Simulation summary

PET-OMat-S (machine-learned potential) predicts that TiCr₃O₆ [#146] has a cell volume per atom of 10.5 Å³ per atom.

rev-vdW-DF2 gives GeBi3SbTe7 [P3m1] (-2.4% uniaxial strain along [11-20]) (remark: doubtful: the gap is so narrow that the bands may be inverted) an electron effective mass of 0.11 mₑ.

PET-MAD-S 1.6 (machine-learned potential) gives BaBF₄I [#216] a cell volume per atom of 18.7 Å³ per atom.

r²SCAN gives Li₂Pd₃SO₈ [#166] an average DOS within approximately ±0.4 eV of the Fermi level of 0.372 states/eV per atom.

PET-OMat-S+D3(BJ) (machine-learned potential) predicts that ordered InP₀.₂As₀.₈ [#119] ((001) plane strained biaxially by +1.5%) has a strain energy E_s of 2.776 meV per atom and an avg. in-plane stress (+ = tension) of 1.048 GPa.

PBE+D3(BJ) gives In2SbBi [P4mm] (+2.4% biaxial strain in the (110) plane) (remark: doubtful) an average DOS within approximately ±0.2 eV of the Fermi level of 0.315 states/eV per atom and a strain energy E_s of 6.718 meV per atom.

GGA-PBE gives Co₃Ni₂Si₁₀ [#12] (under +6.75% shear between [100] and [010]) an average DOS within approximately ±0.4 eV of the Fermi level of 0.204 states/eV per atom.

DFT-LDA predicts that ordered Sc₀.₅Ga₀.₅N [#156] ((112̄0) plane strained biaxially by +3%) has a cell volume per atom of 12.9 Å³ per atom.

GGA-PBEsol predicts that Ba₂PbSnO₆ [#225] has a crystal density of 7.784 g/cm^3, a ⟨d_NN⟩ of 2.248 Å, a lattice parameter a of 8.408 Å and a mean distance between the lead site and the 6 closest atoms of 2.149 Å.

PET-OMat-S (machine-learned potential) predicts that LuCuNBr [P3m1] has a formation enthalpy of -1.01 eV/atom.

r²SCAN predicts that CaHf₂O₅ [#63] ((001) plane strained biaxially by +0.75%) (remark: doubtful) has a reciprocal of the direction-averaged inverse hole effective mass of 1.538 mₑ.

GLLB-SC gives a sheet of copper aluminium ditelluride (in-plane uniaxial ε = +1.5%, ⊥ shortest lattice translation) an electron effective mass of 0.20 mₑ.

GGA-PBEsol predicts that Pb₆SSe₂Te₃ [#12] ((001) plane strained biaxially by +2.4%) (remark: doubtful: the gap is so narrow that the bands may be inverted) has a reciprocal of the direction-averaged inverse hole effective mass of 0.115 mₑ.

r²SCAN gives InGaN2 [Pna21] a cell volume per atom of 13.4 Å³ per atom.

GGA-PBEsol gives SrZnSeTe [#160] a theoretical minimum direct band gap of 1.187 eV.

optB88-vdW predicts that Na6NI3 [Fm-3m] has a theoretical bandgap of 0.67 eV.

GGA-PBE gives MnNbP₂ [#164] (with the lattice vectors of MnVP₂) a total magnetic moment per atom of 0.31 Bohr magnetons per atom.

LDA (VWN) predicts that titanium monoaluminide [#187] has a theoretical bandgap of 0.00 eV. As measured, TiAl (P4/mmm) has a band gap of 0 eV (metallic, no gap).

GGA-PBE gives ScLuTa₂O₈ [#3] (under uniaxial strain of +1.5% in the [001] direction) a cell volume per atom of 12.5 Å³ per atom.

MACE-MPA-0+D3(BJ) (machine-learned potential) gives WMoSTe₂Se [#31] ((010) plane strained biaxially by +3.6%) a strain energy E_s of 29.02 meV per atom and an avg. in-plane stress (+ = tension) of 5.833 GPa.

RPBE gives Na₆S₅O [#157] (+3.6% (0001) biaxial strain, out-of-plane dimension fixed) an electron effective mass of 0.36 mₑ.

GGA-PBE predicts that CuGeO2 [P4/nmm] (at 5 GPa) has a lattice parameter a of 3.740 Å, a length of lattice vector c of 7.866 Å, a crystal density of 5.077 g/cm^3, a ⟨d_NN⟩ of 2.023 Å, a shortest Cu–neighbor distance in the first coordination shell of 1.949 Å and a longest Cu–neighbour distance in the first coordination sphere of 1.949 Å.

GGA-PBE gives Cu3Au-type PtCu₃ (at a pressure of 5 GPa) a cell volume per atom of 12.6 Å³ per atom.

MACE-MPA-0 (machine-learned potential) gives SnPb₅ [#119] (at a pressure of 1 GPa) a cell volume per atom of 40.0 Å³ per atom.